Calculated properties

## indium monosulfide (#12)
DFT (LDA) results
calculated smallest direct gap: 1.315 eV
expt.: InS (orthorhombic, Pnnm): smallest direct gap = 2.58 eV (single crystal, 10 K, optical absorption)

## Mg₄TeO₇ (#216), biaxial ε∥ = -2.4%, (001) plane
HSE06@PBE results
calculated smallest direct gap: 2.483 eV

## InGaSe₂ (#187), biaxial ε∥ = +1.6%, (0001) plane
r2SCAN+D3(BJ) results
calculated smallest direct gap: 0.691 eV

## Al3P2Sb (P3m1)
LDA+SOC results
remark: doubtful: the gap is so narrow that the bands may be crossed or inverted
calculated smallest direct gap: 0.385 eV

## 2H-aluminium phosphide
PBEsol0 results
calculated smallest direct gap: 3.898 eV
expt.: AlP (phase not stated): smallest direct gap = 3.62 eV (77 K)

## Bi₂InGaO₆ (#187), constrained to the Lu₂InGaO₆ lattice
DFT-PBE results
calculated smallest direct gap: 2.092 eV

## ZnSnO₂ (#6)
DFT-PBEsol results
calculated smallest direct gap: 1.019 eV

## SnZnSe2, sheet
DFT-PBE results
calculated smallest direct gap: 1.347 eV